{"formula": "ordered In₀.₅Ga₀.₅As₀.₅Sb₀.₅", "sg": "P3m1", "case": "-0.5% (0001) biaxial strain", "xc": "GGA-PBE", "lattice parameter a [angstrom]": 4.349, "c-axis length [angstrom]": 7.281, "mass per unit volume [g/cc]": 5.308, "mean nearest-neighbor separation [angstrom]": 2.650, "shortest Sb–neighbor distance in the first coordination shell [angstrom]": 2.698, "maximum first-shell Sb–neighbour separation r_max [angstrom]": 2.775}
{"formula": "HfSn₃O₈", "sg": "P4̄2m", "case": "at 2 GPa", "xc": "r²SCAN", "lattice parameter a [angstrom]": 5.024, "c-axis length [angstrom]": 5.321, "mass per unit volume [g/cc]": 8.191, "mean nearest-neighbor separation [angstrom]": 2.015, "shortest Hf–neighbor distance in the first coordination shell [angstrom]": 2.070, "maximum first-shell Hf–neighbour separation r_max [angstrom]": 2.070}
{"formula": "BaPI", "sg": "Cc", "case": "+0.8% (010) biaxial strain", "xc": "GGA-PBE", "lattice parameter a [angstrom]": 10.22, "unit-cell parameter b [angstrom]": 5.033, "c-axis length [angstrom]": 9.738, "mass per unit volume [g/cc]": 4.414, "mean nearest-neighbor separation [angstrom]": 2.878, "shortest I–neighbor distance in the first coordination shell [angstrom]": 2.633}
{"formula": "Mn2Fe2CoNi3", "sg": "P4mm", "case": "at 10 GPa", "xc": "GGA-PBEsol", "lattice parameter a [angstrom]": 2.392, "c-axis length [angstrom]": 14.03, "mass per unit volume [g/cc]": 9.445, "mean nearest-neighbor separation [angstrom]": 2.385, "shortest Ni–neighbor distance in the first coordination shell [angstrom]": 2.392, "maximum first-shell Ni–neighbour separation r_max [angstrom]": 2.464}
{"formula": "3R-MoS₂", "case": "uniaxial strain ε = +3.6% along [112̄0]", "xc": "PBE+D3(BJ)", "lattice parameter a [angstrom]": 3.159, "c-axis length [angstrom]": 17.82, "mass per unit volume [g/cc]": 5.066, "mean nearest-neighbor separation [angstrom]": 2.388, "shortest S–neighbor distance in the first coordination shell [angstrom]": 2.388, "maximum first-shell S–neighbour separation r_max [angstrom]": 2.419, "experimental value": "unstrained MoS2 (3-layer polytype, R3m): a = 3.17, c = 18.38 Å; unstrained MoS2 (3R, R3m): density = 5.0098 g/cm³ (single crystal)"}
{"formula": "Co₂Pd₃Si₁₀", "sg": "I4/mmm", "case": "-1.6% (001) biaxial strain", "xc": "GGA-PBEsol", "lattice parameter a [angstrom]": 3.759, "c-axis length [angstrom]": 30.16, "mass per unit volume [g/cc]": 5.594, "mean nearest-neighbor separation [angstrom]": 2.376, "shortest Co–neighbor distance in the first coordination shell [angstrom]": 2.273, "maximum first-shell Co–neighbour separation r_max [angstrom]": 2.324}
{"formula": "SnSSe", "sg": "C2/m", "case": "+2% uniaxial strain along [010]", "xc": "PBE+D3(BJ)", "lattice parameter a [angstrom]": 13.37, "unit-cell parameter b [angstrom]": 3.827, "c-axis length [angstrom]": 6.453, "mass per unit volume [g/cc]": 5.242, "mean nearest-neighbor separation [angstrom]": 2.628, "shortest Se–neighbor distance in the first coordination shell [angstrom]": 2.694}
{"formula": "FeNiB₂", "sg": "I4̄m2", "case": "-4.5% (110) biaxial strain", "xc": "GGA-PBEsol", "lattice parameter a [angstrom]": 2.921, "c-axis length [angstrom]": 13.90, "mass per unit volume [g/cc]": 7.654, "mean nearest-neighbor separation [angstrom]": 1.876, "shortest B–neighbor distance in the first coordination shell [angstrom]": 1.764, "maximum first-shell B–neighbour separation r_max [angstrom]": 1.764}
{"formula": "PbCrBO₄", "sg": "Pnma", "xc": "PBE+U", "lattice parameter a [angstrom]": 7.274, "unit-cell parameter b [angstrom]": 6.089, "c-axis length [angstrom]": 8.134, "experimental value": "a = 6.986, b = 5.94, c = 8.115 Å (powder X-ray diffraction, on the paper's own axes)"}
{"formula": "Ir₂PtNiSi₄", "sg": "Amm2", "xc": "GGA-PBEsol", "lattice parameter a [angstrom]": 3.567, "unit-cell parameter b [angstrom]": 5.892, "c-axis length [angstrom]": 10.00, "mass per unit volume [g/cc]": 11.86, "mean nearest-neighbor separation [angstrom]": 2.392, "shortest Ir–neighbor distance in the first coordination shell [angstrom]": 2.439}
{"formula": "NdCoSi₄", "sg": "Cmmm", "xc": "GGA-PBE", "lattice parameter a [angstrom]": 10.48, "unit-cell parameter b [angstrom]": 11.22, "c-axis length [angstrom]": 3.626}
{"formula": "ordered In₀.₅Ga₀.₅N", "sg": "P3m1", "case": "uniaxial strain ε = -3% along [112̄0]", "xc": "GGA-PBEsol", "lattice parameter a [angstrom]": 3.356, "c-axis length [angstrom]": 5.531, "mass per unit volume [g/cc]": 6.682, "mean nearest-neighbor separation [angstrom]": 1.983, "shortest In–neighbor distance in the first coordination shell [angstrom]": 2.094, "maximum first-shell In–neighbour separation r_max [angstrom]": 2.166}
{"formula": "SnGeSi4O12", "sg": "C2", "xc": "GGA-PBE", "lattice parameter a [angstrom]": 14.41, "unit-cell parameter b [angstrom]": 4.980, "c-axis length [angstrom]": 9.123, "mass per unit volume [g/cc]": 3.214, "mean nearest-neighbor separation [angstrom]": 1.657, "lattice angle β of the conventional cell [degrees]": 128.5}
{"formula": "NbAs", "sg": "I4₁md", "case": "uniaxial strain ε = +1.2% along [001]", "xc": "GGA-PBEsol", "lattice parameter a [angstrom]": 3.427, "c-axis length [angstrom]": 11.73, "mass per unit volume [g/cc]": 8.091, "mean nearest-neighbor separation [angstrom]": 2.608, "shortest As–neighbor distance in the first coordination shell [angstrom]": 2.608, "maximum first-shell As–neighbour separation r_max [angstrom]": 2.609, "experimental value": "unstrained NbAs (tetragonal, I41md): a = 3.454, c = 11.684 Å (powder, 300 K, synchrotron XRD), density = 7.93 g/cm³"}
{"formula": "TiW₅", "sg": "Cmmm", "case": "at 3 GPa", "xc": "GGA-PBEsol", "lattice parameter a [angstrom]": 3.142, "unit-cell parameter b [angstrom]": 4.459, "c-axis length [angstrom]": 13.30, "mass per unit volume [g/cc]": 17.24, "mean nearest-neighbor separation [angstrom]": 2.715, "avg. NN distance at the Ti site (8 neighbors) [angstrom]": 2.724}
{"formula": "CoNi₇Al₈", "sg": "Pmmm", "xc": "GGA-PBE", "lattice parameter a [angstrom]": 2.913, "unit-cell parameter b [angstrom]": 5.731, "c-axis length [angstrom]": 11.55, "mass per unit volume [g/cc]": 5.906, "mean nearest-neighbor separation [angstrom]": 2.497, "shortest Ni–neighbor distance in the first coordination shell [angstrom]": 2.496}